First-principles data

ScRuGa (space group Cmcm); r²SCAN; density 7.140 g/cm³; mean distance to the nearest neighbour 2.578 Å; lattice constant a 4.326 Å; lattice constant b 10.46 Å; lattice constant c 4.436 Å; mean distance from the Sc site to its 14 nearest neighbours 3.010 Å
Na4HF3 (space group Pm-3m); r²SCAN; density 2.508 g/cm³; mean distance to the nearest neighbour 2.315 Å; lattice constant a 4.631 Å; mean distance from the Na site to its 6 nearest neighbours 2.315 Å
Ag2GaBSe2S2 (space group C2); r²SCAN; density 5.305 g/cm³; mean distance to the nearest neighbour 2.179 Å; lattice constant a 8.134 Å; lattice constant b 9.818 Å; lattice constant c 5.599 Å; β of the conventional cell 133.5 °
NbIrP (space group P-62m); PBEsol; density 12.26 g/cm³; mean distance to the nearest neighbour 2.384 Å; lattice constant a 6.193 Å; lattice constant c 3.867 Å; mean distance from the Nb site to its 15 nearest neighbours 2.915 Å
ordered Ga0.25Al0.25In0.5Sb (space group Cm); r²SCAN; density 5.271 g/cm³; mean distance to the nearest neighbour 2.707 Å; lattice constant a 14.88 Å; lattice constant b 4.485 Å; lattice constant c 7.794 Å; β of the conventional cell 99.91 °
Cd4SnSe5 (space group Imm2); HSE06; density 5.213 g/cm³; mean distance to the nearest neighbour 2.682 Å; lattice constant a 4.361 Å; lattice constant b 22.70 Å; lattice constant c 6.199 Å; mean distance from the Se site to its 4 nearest neighbours 2.717 Å
Sr8N4Se (space group F-43m); HSE06; density 3.776 g/cm³; mean distance to the nearest neighbour 2.663 Å; lattice constant a 11.37 Å; mean distance from Sr to its 3 nearest neighbours 2.646 Å
Ga3AsN2 (space group Cmc21); r²SCAN; density 6.010 g/cm³; mean distance to the nearest neighbour 2.050 Å; lattice constant a 10.37 Å; lattice constant b 5.937 Å; lattice constant c 5.601 Å; mean distance from N to its 4 nearest neighbours 1.987 Å
hexagonal C40 TiSi2; r²SCAN; density 4.120 g/cm³; mean distance to the nearest neighbour 2.564 Å; lattice constant a 4.705 Å; lattice constant c 6.562 Å; mean distance from the Ti site to its 10 nearest neighbours 2.664 Å; vs measured: TiSi2 (Fddd): density 4.043 g/cm³; TiSi2 (P6422): a = 4.69, c = 6.49 Å (film, Bragg-Brentano X-ray diffraction)
Ba3ZnCdSb4 (space group Cm); r²SCAN; density 5.734 g/cm³; mean distance to the nearest neighbour 3.061 Å; lattice constant a 18.01 Å; lattice constant b 4.848 Å; lattice constant c 7.739 Å; β of the conventional cell 112.6 °
AlPOTe3 (space group P1); r²SCAN; density 4.189 g/cm³; mean distance to the nearest neighbour 2.066 Å; lattice constant a 5.856 Å; lattice constant b 6.304 Å; lattice constant c 6.312 Å; mean distance from Te to its 2 nearest neighbours 2.563 Å
SrAl2O4 (space group P6322); HSE06; density 3.480 g/cm³; mean distance to the nearest neighbour 1.883 Å; lattice constant a 5.107 Å; lattice constant c 8.685 Å; mean distance from the Sr site to its 9 nearest neighbours 2.833 Å; vs measured: a = 5.13, c = 8.44 Å
MgV2S6 (space group C2/m); r²SCAN; density 2.549 g/cm³; mean distance to the nearest neighbour 2.193 Å; lattice constant a 11.80 Å; lattice constant b 4.194 Å; lattice constant c 8.520 Å; β of the conventional cell 100.2 °
ScBSe3 (space group R-3c); PBEsol; density 4.454 g/cm³; mean distance to the nearest neighbour 2.097 Å; lattice constant a 6.261 Å; lattice constant c 19.29 Å; mean distance from the Se site to its first shell of neighbours 1.948 Å
BaSrB2S5 (space group P1); r²SCAN; density 2.795 g/cm³; mean distance to the nearest neighbour 2.077 Å; lattice constant a 5.660 Å; lattice constant b 6.334 Å; lattice constant c 7.958 Å
Hf2OSe (space group R3m); PBEsol; density 12.49 g/cm³; mean distance to the nearest neighbour 2.403 Å; lattice constant a 3.262 Å
ZrMgSi (space group P-6m2); r²SCAN; density 4.297 g/cm³; mean distance to the nearest neighbour 2.652 Å; lattice constant a 4.268 Å; lattice constant c 3.519 Å; mean distance from the Mg site to its 3 nearest neighbours 2.464 Å
BaZn4Ge2Si (space group P4/mmm); PBEsol; density 6.210 g/cm³; mean distance to the nearest neighbour 2.667 Å; lattice constant a 4.451 Å; lattice constant c 7.722 Å; mean distance from the Zn site to its 4 nearest neighbours 2.575 Å
SrAuZnSi2 (space group I-4m2); r²SCAN; density 7.003 g/cm³; mean distance to the nearest neighbour 2.636 Å; lattice constant a 4.314 Å; lattice constant c 10.35 Å; mean distance from the Au site to its 4 nearest neighbours 2.569 Å
V6WSi (space group Pm-3); r²SCAN; density 7.978 g/cm³; mean distance to the nearest neighbour 2.440 Å; lattice constant a 4.758 Å; mean distance from the Si site to its 12 nearest neighbours 2.657 Å
Ba6Se3TeS2 (space group C2/m); HSE06; density 4.750 g/cm³; mean distance to the nearest neighbour 3.241 Å; lattice constant a 14.79 Å; lattice constant b 6.660 Å; lattice constant c 9.369 Å; β of the conventional cell 108.4 °
MgAuPtAl (space group F-43m); r²SCAN; density 11.75 g/cm³; mean distance to the nearest neighbour 2.730 Å; lattice constant a 6.305 Å; mean distance from the Au site to its 8 nearest neighbours 2.730 Å
Ti3Mo3AgCu (space group R3); r²SCAN; density 8.073 g/cm³; mean distance to the nearest neighbour 2.527 Å; lattice constant a 7.012 Å; lattice constant c 8.736 Å; mean distance from the Ag site to its 12 nearest neighbours 2.801 Å
LaZn4In (space group Cmmm); r²SCAN; density 7.344 g/cm³; mean distance to the nearest neighbour 2.730 Å; lattice constant a 5.376 Å; lattice constant b 10.16 Å; lattice constant c 4.267 Å; mean distance from the Zn site to its first shell of neighbours 2.804 Å
Be3Zn3S4Te2 (space group P3m1); r²SCAN; density 4.261 g/cm³; mean distance to the nearest neighbour 2.253 Å; lattice constant a 3.819 Å; lattice constant c 18.72 Å; mean distance from the Be site to its 4 nearest neighbours 2.318 Å
PdTl2F6 (space group Fm-3m), -2.25% uniaxial strain along [110]; r²SCAN; density 6.739 g/cm³; mean distance to the nearest neighbour 2.151 Å; shortest distance from F to its first shell of neighbours 1.918 Å; longest distance from F to its first shell of neighbours 1.919 Å; mean transverse strain 0.824 %
ordered Rb0.5Na0.5LiTe (space group P4mm); PBEsol; density 3.551 g/cm³; mean distance to the nearest neighbour 2.990 Å; lattice constant a 4.641 Å; lattice constant c 8.195 Å; mean distance from the Te site to its 4 nearest neighbours 2.817 Å
ordered Mg0.25Hg0.25Zn0.5Te (space group I-42m); r²SCAN; density 5.713 g/cm³; mean distance to the nearest neighbour 2.701 Å; lattice constant a 6.276 Å; lattice constant c 12.78 Å; mean distance from the Te site to its 4 nearest neighbours 2.736 Å
Au2CdSnSeSTe2 (space group Cm); r²SCAN; density 7.069 g/cm³; mean distance to the nearest neighbour 2.546 Å; lattice constant a 8.651 Å; lattice constant b 8.826 Å; lattice constant c 7.461 Å; β of the conventional cell 125.2 °
LaNiRuSi2 (space group I-4m2); r²SCAN; density 6.908 g/cm³; mean distance to the nearest neighbour 2.521 Å; lattice constant a 4.035 Å; lattice constant c 10.48 Å; mean distance from the Si site to its 4 nearest neighbours 2.356 Å
Pt2CuAl (space group I4/mmm); r²SCAN; density 14.49 g/cm³; mean distance to the nearest neighbour 2.637 Å; lattice constant a 4.009 Å; lattice constant c 6.854 Å; shortest distance from Pt to another atom 2.637 Å
Y2ZrAg3 (space group P-3m1); r²SCAN; density 7.276 g/cm³; mean distance to the nearest neighbour 3.022 Å; lattice constant a 5.032 Å; lattice constant c 6.169 Å; mean distance from the Ag site to its first shell of neighbours 3.236 Å